Computed values

- ordered Ga₀.₂₅Al₀.₇₅N (R3m), start: r²SCAN: G₀W₀@r2SCAN lowest direct r2SCAN+G0W0 bandgap 4.99 eV, smallest vertical gap minus band gap by single-shot GW on r2SCAN orbitals 0.20 eV [expt.: Ga0.25Al0.75N (alloy, P63mc): band gap 5.2 eV (film, doped, 295 K, photoluminescence)]
- SnCs₄O₄ (C2/c), start: r²SCAN: G₀W₀@r2SCAN lowest direct r2SCAN+G0W0 bandgap 4.70 eV, smallest vertical gap minus band gap by single-shot GW on r2SCAN orbitals 0.05 eV
- ScHoS₃ (Pnma): G₀W₀@r2SCAN (remark: 4f levels left out) lowest direct r2SCAN+G0W0 bandgap 3.44 eV, smallest vertical gap minus band gap by single-shot GW on r2SCAN orbitals 0.24 eV
- Be₃MgGeN₄ (P3m1), start: r²SCAN: G₀W₀@r2SCAN lowest direct r2SCAN+G0W0 bandgap 3.23 eV, smallest vertical gap minus band gap by single-shot GW on r2SCAN orbitals 0.00 eV